Simulation summary

In2Al3P3As2 in R3m, no. 160; HSE06+D3(BJ); theoretical band gap Eg 2.08 eV
Si (silicon) in Ia-3, no. 206, +3% biaxial strain in the (001) plane; SCC-DFTB (tight binding) (remark: without LO-TO splitting); ω_max(Γ) 451 cm-1 [expt.: unstrained Si (diamond cubic, Fd-3m): highest zone-centre phonon 520 cm⁻¹ (single crystal, micro-Raman)]
PtNiS2 in Pmmm, no. 47, -3% biaxial strain in the (001) plane; GGA-PBEsol; volume 16.2 Å3/atom
CrNbS4 in Cmmm, no. 65, spins alternating (110) planes; revPBE; total magnetic moment per atom 0.00 μB/atom
VO2 (vanadium dioxide) in Fm-3m, no. 225; LDA; volume 8.4 Å3/atom [expt.: VO2 (P21/c): volume 9.79 Å³/atom (diffraction)]
SnGeSeTe in Pmm2, no. 25; GGA-PBEsol; volume 27.5 Å3/atom
ScZrCo2In in Cmmm, no. 65, at 7.5 GPa; LDA (remark: doubtful); shortest Co nearest-neighbour distance 2.335 Å
NbReS2Se2 in P-6m2; LDA; volume 18.6 Å3/atom
Ga3Nb3N8 in Pm, no. 6, +2% biaxial strain in the (100) plane, other dimensions held; GGA-PBE; theoretical band gap Eg 1.57 eV
NiAs2 (nickel diarsenide) in C2/c, no. 15; LDA; Voigt–Reuss–Hill shear modulus 54.49 GPa; Young's modulus E in the Hill approximation 138.1 GPa; polycrystalline Poisson's ratio ν (Hill average) 0.267; polycrystalline longitudinal sound velocity 4.967 km s⁻¹; transverse sound velocity vt of the polycrystalline aggregate 2.800 km s⁻¹
Zn2As3I in C2/c, no. 15, +1.5% uniaxial strain along [010], other dimensions held; GGA-PBE; theoretical band gap Eg 0.91 eV
Ag3Cu3Sn2 in Pmm2, +2% biaxial strain in the (001) plane; revTPSS; DOS within ~0.2 eV of EF 0.265 states/eV per atom